Calculated properties

| formula | symmetry | case | theory | remark | V/N [Å³ per atom] | experimental value |
|---|---|---|---|---|---|---|
| Ni₂FeMn | P4/mmm, No. 123 | -3% biaxial strain parallel to (001) | MACE-MPA-0 (machine-learned potential) | - | 11.1 | - |
| AlGa₂P₃ | I4̄m2, No. 119 | - | DFT (PBE) | - | 20.9 | - |
| Hf2ZrTiO8 | I-4 | +2.4% biaxial strain in the (100) plane | CHGNet 0.3.0+D3(BJ) (machine-learned potential) | - | 11.3 | - |
| Pt₄SiGe₅ | Imm2, No. 44 | - | DFT (r2SCAN) | - | 21.8 | - |
| MnFeCoNi | Pmm2 | - | DFT (PBEsol) | not the ground state | 10.3 | - |
| Sn₃Co₂Fe | Cmmm, No. 65 | - | DFT (PBEsol) | - | 16.6 | - |
| NiPtIr₂Si₄ | Pm, No. 6 | - | PET-OMat-S (machine-learned potential) | - | 14.3 | - |
| Hf2Si3C4Ge | R3m | +1.5% biaxial strain in the (0001) plane | rev-vdW-DF2 | - | 14.0 | - |
| Mo₂WC₃ | P6̄m2, No. 187 | at p = 9 GPa | DFT (PBEsol) | - | 10.0 | - |
| GaInN₂ | R3̄m, No. 166 | at p = 4 GPa | DFT (PBEsol) | - | 10.8 | - |
| La3Au4 | R-3 | - | SevenNet-0 (machine-learned potential) | - | 26.1 | - |
| NbSrO₃ | Pm3̄m, No. 221 | at p = 10 GPa | PET-OMat-S (machine-learned potential) | - | 13.0 | NbSrO3 (Pnma) at ambient pressure: volume = 13.07 Å³/atom (diffraction) |
| In2S3 | R-3m | +0.75% biaxial strain in the (0001) plane | PET-OMat-S+D3(BJ) (machine-learned potential) | - | 22.3 | unstrained In2S3 (R-3c): volume = 21.83 Å³/atom (diffraction) |
| NaCsHI | P4mm, No. 99 | - | DFT (r2SCAN) | - | 37.2 | - |
| Ni₅PtMn₆ | P2/m, No. 10 | -1.2% biaxial strain parallel to (010) | PET-OMat-S (machine-learned potential) | - | 12.8 | - |
| HfTiPb₂O₆ | Pmm2, No. 25 | -3% biaxial strain parallel to (001) | PET-OMat-S (machine-learned potential) | - | 14.3 | - |